crystal	space group	system	observed	theory	remark	result
Sr6Rh2Ag	P-31m	Pd substituting for Rh, 25% Pd	-	r²SCAN	-	length of lattice vector a 7.489 Å; unit-cell parameter c 7.285 Å; doped-site bond distance d_avg, averaged over the 6 nearest neighbours 3.023 Å; ΔV/V (per-atom volumes) 1.066 %
ordered In₀.₂₅Ga₀.₇₅	I4/mmm	-	-	r²SCAN	-	length of lattice vector a 4.080 Å; unit-cell parameter c 9.656 Å; crystallographic density D_x 6.695 g/cm^3; mean distance to the closest neighbouring atom 2.885 Å; minimum interatomic distance 2.885 Å
ZrCo₂Si₂	I4/mmm	-	-	r²SCAN	-	length of lattice vector a 3.719 Å; unit-cell parameter c 9.602 Å
Be3ZnSe4	P-43m	Bi substituting for Se, 1 in 32	-	r²SCAN	-	length of lattice vector a 5.314 Å; doped-site bond distance d_avg, averaged over the 4 nearest neighbours 2.501 Å; ΔV/V (per-atom volumes) 1.190 %
Al₅NiTi	P4/mmm	-	-	r²SCAN	-	length of lattice vector a 4.052 Å; unit-cell parameter c 6.484 Å; crystallographic density D_x 3.766 g/cm^3; mean distance to the closest neighbouring atom 2.526 Å; average distance d_avg from Ni to the 8 nearest atoms 2.421 Å
InBiO₃	R3c	Tl_In defect, 1 in 8	-	r²SCAN	-	length of lattice vector a 5.883 Å; unit-cell parameter c 14.65 Å; doped-site bond distance d_avg, averaged over the 6 nearest neighbours 2.274 Å; ΔV/V (per-atom volumes) 0.959 %
RuTiBa₂O₆	Fm3̄m	-	-	r²SCAN	-	length of lattice vector a 7.993 Å
Al₂Ga₄P₃Sb₃	P3m1	In_Ga defect (site 4 of 4), 1 in 12	-	r²SCAN	-	length of lattice vector a 4.120 Å; unit-cell parameter c 20.25 Å; doped-site bond distance d_avg, averaged over the 4 nearest neighbours 2.658 Å; ΔV/V (per-atom volumes) 1.074 %
Ag₄RhSc₅	P4/mmm	-	-	r²SCAN	-	length of lattice vector a 3.350 Å; unit-cell parameter c 17.09 Å; crystallographic density D_x 6.570 g/cm^3; mean distance to the closest neighbouring atom 2.904 Å; minimum interatomic distance 2.825 Å
YbCsS₂	P6₃/mmc	Br_S defect, 1 in 16	-	r²SCAN	-	length of lattice vector a 4.080 Å; unit-cell parameter c 16.03 Å; doped-site bond distance d_avg, averaged over the 3 nearest neighbours 2.975 Å; ΔV/V (per-atom volumes) 1.373 %
Au₂Zr	I4/mmm	Pd_Au defect, 1 in 18	-	r²SCAN	-	length of lattice vector a 3.576 Å; unit-cell parameter c 8.756 Å; doped-site bond distance d_avg, averaged over the 10 nearest neighbours 2.896 Å; ΔV/V (per-atom volumes) -0.472 %
Zn₄Cd₃O₇	R3m	-	-	r²SCAN	-	length of lattice vector a 3.337 Å; unit-cell parameter c 59.05 Å
AuLiS₂	C2/m	P_S defect, 5.56% P	-	PBEsol	doubtful	length of lattice vector a 7.732 Å
FeNbY₂Si₂	P4̄m2	-	-	r²SCAN	-	length of lattice vector a 3.964 Å; unit-cell parameter c 7.516 Å
L21 AlRu₂Nb	-	Co_Al defect, 1 in 8	-	r²SCAN	-	length of lattice vector a 6.147 Å; doped-site bond distance d_avg, averaged over the 8 nearest neighbours 2.682 Å; ΔV/V (per-atom volumes) -0.342 %
In₃ZrHf₃	P6₃/m	-	-	r²SCAN	-	length of lattice vector a 8.405 Å; unit-cell parameter c 5.030 Å; crystallographic density D_x 10.48 g/cm^3; mean distance to the closest neighbouring atom 2.948 Å; minimum interatomic distance 2.923 Å
alpha-V₂Cu₃O₈	P1̄	Cr_V defect, 1 in 4	-	PBEsol	-	length of lattice vector a 5.099 Å; cell parameter along the b axis 5.331 Å; unit-cell parameter c 6.525 Å; doped-site bond distance d_avg, averaged over the 4 nearest neighbours 1.675 Å; ΔV/V (per-atom volumes) 0.479 %
Cr₂Ti	Fd3̄m	W_Ti defect, 1 in 8	-	r²SCAN	-	length of lattice vector a 6.813 Å; doped-site bond distance d_avg, averaged over the 16 nearest neighbours 2.853 Å; ΔV/V (per-atom volumes) -0.451 %
KH₈N₃	C222₁	-	a = 6.839, b = 9.953, c = 6.59 Å (on the paper's own axes)	r²SCAN	-	length of lattice vector a 6.852 Å; cell parameter along the b axis 9.832 Å; unit-cell parameter c 6.592 Å
CaBe2N2	I4/mcm	Se substituting for N, 1 in 16	-	r²SCAN	-	length of lattice vector a 5.633 Å; unit-cell parameter c 7.029 Å; doped-site bond distance d_avg, averaged over the 3 nearest neighbours 2.025 Å; ΔV/V (per-atom volumes) 6.414 %
Pt₂LaMg₂	P2/m	Ca_Mg defect, 1 in 12	-	r²SCAN	-	length of lattice vector a 4.248 Å; cell parameter along the b axis 4.280 Å; unit-cell parameter c 5.941 Å; doped-site bond distance d_avg, averaged over the 8 nearest neighbours 2.967 Å; ΔV/V (per-atom volumes) 1.648 %
Ag₆AuPd	P6̄m2	-	-	r²SCAN	-	length of lattice vector a 5.760 Å; unit-cell parameter c 4.727 Å
GaAgSeTe	I2₁2₁2₁	-	-	r²SCAN	-	length of lattice vector a 6.103 Å; cell parameter along the b axis 6.313 Å; unit-cell parameter c 11.50 Å
HgSbP	P3m1	S substituting for P, 1 in 24	-	r²SCAN	-	length of lattice vector a 3.868 Å; unit-cell parameter c 5.785 Å; doped-site bond distance d_avg, averaged over the 6 nearest neighbours 2.917 Å; ΔV/V (per-atom volumes) -0.727 %